Computed values

I3 Y1, 2D form by GGA-PBE → ionization potential 6.62 eV
Co6RuPtC2 (P4/mmm) by MACE-MPA-0 (machine-learned potential) (remark: without LO-TO splitting) → highest zone-center phonon 572 cm-1
Al1 As2 Ga2 Sb1 (#8), +2% (001) biaxial strain by GGA-PBEsol → hole mass (harmonic mean over directions) 0.076 m_e, energy relative to the unstrained cell 6.862 meV/atom, mean in-plane stress, positive in tension 2.213 GPa
rhombohedral KNbO3, -0.8% (0001) biaxial strain by GGA-PBE (remark: without LO-TO splitting) → highest zone-center phonon 590 cm-1 [experiment: unstrained KNbO3 (R3m): highest zone-centre phonon = 600 cm⁻¹ (A1(TO) frequency)]
InGaAlAs3 (Pmn21) by DFT-LDA → volume 23.9 Å³/atom
moganite (SiO2) (C2/c) by WC (remark: doubtful: it includes the strain energy of another functional's geometry) → formation energy -2.84 eV/atom [experiment: SiO2 (P3221): formation enthalpy = -910.6 kJ/mol, or -3.146 eV/atom (298.15 K, CODATA key value)]
Ge2 Sn1 (#58) by vdW-DF → density of states within about 0.2 eV of the Fermi level 0.533 states/eV per atom
Cl1 Cs1 I2 Sn1 (#47) by GGA-PBE → formation energy -1.17 eV/atom
Cl4 Zr1 (#13), +1.2% (010) biaxial strain by PBE+D3(BJ) → energy relative to the unstrained cell 0.376 meV/atom, mean in-plane stress, positive in tension 0.301 GPa
Mo1 S2 Se2 W1 (#164), uniaxial ε_[1-100] = +1%, ε_⊥ = 0 by r²SCAN+D3(BJ) → hole mass (harmonic mean over directions) 1.055 m_e, energy relative to the unstrained cell 1.184 meV/atom, uniaxial stress, positive in tension 2.118 GPa
Nb1 O5 Ta1 (#6) by GGA-PBEsol → lattice constant a 3.840 Å, lattice constant b 3.856 Å, lattice constant c 6.775 Å, density 6.095 g/cm³, mean distance to the nearest neighbour 1.923 Å, β of the conventional cell 106.1 °
TaNb3N4 (Imm2) by GGA-PBEsol → longest distance from Nb to its first shell of neighbours 2.204 Å